Formula & Symmetry & Functional & Remark & Mean atomic volume [Å³/atom] & experiment \\
\hline
zircon-type YAsO$_{4}$ & I4$_{1}$/amd & r2SCAN meta-GGA & - & 13.2 & volume 12.40 Å³/atom (diffraction) \\
CoNi$_{2}$Si$_{6}$ & Immm & SevenNet-0 (machine-learned potential) & - & 13.2 & - \\
RbKTiCl$_{6}$ & F$\bar{4}$3m & r2SCAN meta-GGA & - & 26.9 & - \\
Re2SiGe & P21 & DFT (PBEsol) & - & 14.1 & - \\
CoCu$_{2}$Ti & P4mm & EAM (force field) & doubtful: it relaxed to a cell whose proportions differ from the given one's by over 8% & 13.2 & - \\
BaS$_{2}$ & Cmcm & PBE+D3(BJ) & - & 30.9 & BaS2 (C2/c): volume 29.04 Å³/atom (diffraction) \\
2H-SnS$_{2}$ & P$\bar{3}$m1 & PET-OMat-S+D3(BJ) (machine-learned potential) & - & 22.6 & - \\
InAlAsSb & P3m1 & SevenNet-0 (machine-learned potential) & - & 29.4 & - \\
ordered GaTe$_{0.25}$S$_{0.25}$Se$_{0.5}$ & P3m1, No. 156 & PBEsol+D3 & - & 24.5 & - \\
GeSc$_{2}$Se$_{4}$ & I$\bar{4}$m2 & PET-OMAD-S (machine-learned potential) & - & 22.7 & - \\
La$_{2}$ScAlO$_{6}$ & R$\bar{3}$ & DFT (PBEsol) & - & 11.9 & - \\
TaWS$_{4}$ & C2/m & PBE+D3(BJ) & - & 18.1 & - \\